tetragonal platinum cadmium arsenide Pt5CdAs (P4/mmm), neutral Cd_As center, 28-atom supercell, referenced to the pure elements
functional: PET-OMAD-S (machine-learned potential)
formation energy: 2.1 eV

orthorhombic CaCl2 (Pnnm), (010) surface, 13.0 Å film
functional: DFT (PBE)
electron affinity: 2.6 eV

wurtzite ZnO (P63mc), (10-10) surface, 11.2 Å film
functional: DFT (PBE)
ionization potential: 5.8 eV
measured: ionisation energy 7.82 eV ((10-10) face)

trigonal SnGe2SSe2 (P3m1)
functional: DFT (PBEsol)
computed widest gap near the Fermi level: 0.214 eV
computed gap between filled and empty levels: 0.214 eV